How well do first-principles methods describe (C2H10N2)(C4H2O4) (P-1)?

Volume: calculated: HSE06+D3 8.073 Å³/atom; rVV10 8.05 Å³/atom; PBEsol+D3(BJ) 7.919 Å³/atom; r2SCAN+D3(BJ) 7.859 Å³/atom; r2SCAN+rVV10 7.89 Å³/atom | measured: 8.17 Å³/atom (120 K, diffraction)